DFT results

Calculations on strontium calcium copper oxide (SrCaCu2O4) [P4/mmm, no. 123] (under biaxial strain of -1% in the (110) plane) with PBEsol yield a volume of 12.1 Å³ per atom.
With PBE, we obtain for gallium aluminum phosphide (GaAlP2) [P-4m2, no. 115] (constrained to the GaAlAs2 lattice) a softest optical mode frequency at q = 0 (negative if unstable) of 132.3 cm-1.
Calculations on the Nb-W-Ir compound NbWIr6 [P-6m2, no. 187] (uniaxial [0001] strain of -1%) with PBEsol yield a calculated energy gap of 0.00 eV.
With EAM (force field), we obtain for CoCu3 [R-3m] an elastic stiffness coefficient c44 of 44.68 GPa, a polycrystalline Poisson's ratio ν (Hill average) of 0.324, a polycrystalline longitudinal sound velocity of 4.814 km/s, a polycrystalline shear wave velocity of 2.459 km/s and a Debye temperature (elastic) of 361.8 K.
Calculations on lead aluminum titanium oxide (PbAl2TiO6) [I-42m, no. 121] (at 5 GPa) with PBE yield an electron effective mass of 1.46 m_0.
Calculations on double perovskite Sr2TiMoO6 [Fm-3m, no. 225] with PBEsol yield an electronic DOS in a window of about ±0.2 eV centered on the Fermi energy of 0.313 states/eV per atom.
With PBEsol, we obtain for HFeSe2 [Cmcm, no. 63] a volume of 15.9 Å³ per atom.
Calculations on cubic PTO (at 12 GPa) with PBE (remark: without LO-TO splitting) yield a highest phonon wavenumber at q = 0 (without LO–TO splitting) of 527 cm-1. Experiment gives PbTiO3 (tetragonal perovskite, P4mm) at ambient pressure a highest zone-centre phonon of 626.8 cm⁻¹ (ceramic, 300 K, unpolarised Raman).
With PBE, we obtain for manganese zinc titanium oxide (MnZnTi2O6) [R3, no. 146] a magnetic moment per atom of 0.50 Bohr magnetons per atom.
With PBE+D3(BJ), we obtain for Al4TeSe2S [P3m1] a softest optical mode frequency at q = 0 (negative if unstable) of 22.46 cm-1, a mean electronic dielectric constant ε∞ of 7.091 and a directionally averaged long-wavelength refractive index of 2.663.
Calculations on goethite (HFeO2) (under biaxial strain of +2% in the (010) plane) with PBEsol+U yield a calculated energy gap of 1.87 eV.
With PBEsol, we obtain for tin lead silicide (SnPbSi) [C2/m, no. 12] an average nearest-neighbor distance at the 4-coordinate Pb site of 3.083 Å.